Calculations on AlN$_{2}$Sc [#33] with r2SCAN yield a volume of 12.2 Å³ per atom.

Calculations on GePd$_{4}$Sn [#187] with MACE-MPA-0 (machine-learned potential) yield a volume of 16.4 Å³ per atom.

With SevenNet-l3i5 (machine-learned potential), we obtain for Ge$_{2}$NiPd [#31] (-1.5% biaxial strain parallel to (001)) a volume of 15.0 Å³ per atom.

Measurements on SiO2 (P3221) at ambient pressure find a volume of 12.54 Å³/atom (diffraction). With MACE-MPA-0 (machine-learned potential), we obtain for SiO$_{2}$ (silica) [#182] (at 4 GPa) a volume of 14.8 Å³ per atom.

Calculations on NbO$_{4}$Ti [#65] (+1% biaxial strain parallel to (001)) with SevenNet-0 (machine-learned potential) yield a volume of 11.6 Å³ per atom.

In experiments on AgNbO3 (Pbcm), the volume is 12.15 Å³/atom (292 K, diffraction). With PBEsol, we obtain for AgNbO3 [Pm-3m] a volume of 12.3 Å³ per atom.

With EAM (force field), we obtain for Al$_{4}$Ni [#12] (at 10 GPa) a volume of 14.0 Å³ per atom.

In the lab, W (Im-3m) shows a volume of 15.85 Å³/atom (diffraction). With PBEsol, we obtain for bcc tungsten a volume of 15.7 Å³ per atom.

With PBE+D3(BJ), we obtain for In6Ga2Te3Se5 [Pm] a volume of 30.3 Å³ per atom.

With MACE-MPA-0 (machine-learned potential), we obtain for AlAsB$_{2}$P$_{2}$ [#156] a volume of 15.2 Å³ per atom.

Measurements on Al2O5Si (P-1) find a volume of 9.19 Å³/atom (diffraction). Calculations on kyanite (Al$_{2}$O$_{5}$Si) [#2] with PBE yield a volume of 9.6 Å³ per atom.

As measured, As (Cmce) has a volume of 22.43 Å³/atom (diffraction). With r2SCAN+rVV10, we obtain for As (arsenic) [#64] (remark: doubtful: it relaxed to a cell whose proportions differ from the given one's by over 8%) a volume of 23.6 Å³ per atom.

Calculations on AgNiV [#44] with PBE yield a volume of 13.8 Å³ per atom.

Calculations on WSe$_{3}$ (tungsten triselenide) [#130] (-1.5% biaxial strain parallel to (001)) with r2SCAN+D3(BJ) yield a volume of 28.2 Å³ per atom.

As measured, AgIn2 (I4/mcm) at ambient pressure has a volume of 22.17 Å³/atom (diffraction). Calculations on AgIn2 [R3m] (at 2 GPa) with PBE yield a volume of 22.8 Å³ per atom.

With EAM (force field), we obtain for Co2PdNi4 [R-3m] (+2.4% biaxial strain in the (0001) plane) a volume of 12.0 Å³ per atom.

With rigid-ion Morse (force field), we obtain for BaSrTi$_{2}$O$_{6}$ (BST50) [#123] (uniaxial strain ε = -1.5% along [001]) a volume of 12.4 Å³ per atom.

With r2SCAN, we obtain for GaMn$_{3}$ [#223] (remark: doubtful) a volume of 15.4 Å³ per atom.

Calculations on Hf$_{8}$N$_{5}$ [#115] (uniaxial strain ε = +1.2% along [001]) with PBEsol yield a volume of 14.0 Å³ per atom.

When unstrained SrMgF4 (P21) is measured, the volume is 13.31 Å³/atom (298 K, diffraction). Calculations on SrMgF$_{4}$ (strontium magnesium fluoride) [#36] (-2% biaxial strain parallel to (001)) with CHGNet 0.3.0 (machine-learned potential) yield a volume of 13.7 Å³ per atom.

Experimentally, CdTe (F-43m) has a volume of 34.01 Å³/atom (diffraction). With r2SCAN+D3(BJ), we obtain for wurtzite cadmium telluride a volume of 34.3 Å³ per atom.

With PBEsol, we obtain for Ga2PAs [P3m1] a volume of 21.3 Å³ per atom.

With PBEsol, we obtain for C$_{2}$TaTi [#166] (+3% biaxial strain parallel to (0001)) a volume of 10.9 Å³ per atom.

Experimentally, unstrained NaNbS2 (P63/mmc) has a volume of 17.81 Å³/atom (diffraction). With PBEsol, we obtain for NaNbS$_{2}$ [#194] (+3% biaxial strain parallel to (11$\bar{2}$0)) a volume of 18.3 Å³ per atom.

Calculations on Pt$_{2}$Se$_{6}$Sn [#164] (uniaxial strain ε = -1.6% along [1$\bar{1}$00]) with PBE+D3(BJ) yield a volume of 21.6 Å³ per atom.

In experiments on ZnS (4-layer polytype, P63mc), the volume is 19.81 Å³/atom (diffraction). With PET-MAD-S 1.6 (machine-learned potential), we obtain for ZnS (zinc sulfide) [#181] a volume of 17.7 Å³ per atom.

With LDA, we obtain for AgMg2GaSe4 [Pmn21] (+3.6% biaxial strain in the (010) plane) a volume of 25.8 Å³ per atom.

With AM05, we obtain for GeSi [#8] a volume of 21.5 Å³ per atom.

With PBE, we obtain for B$_{6}$Co$_{13}$Er$_{2}$Fe$_{8}$ [#225] a volume of 10.6 Å³ per atom.

With LAK, we obtain for GaSb (gallium antimonide) [#119] (uniaxial strain ε = -1.5% along [110]) a volume of 25.1 Å³ per atom.

Calculations on CoH$_{2}$O$_{2}$ [#164] with rev-vdW-DF2 yield a volume of 7.7 Å³ per atom.

With r2SCAN+D3(BJ)-ATM, we obtain for Si$_{4}$Ti$_{2}$VZr [#47] a volume of 14.7 Å³ per atom.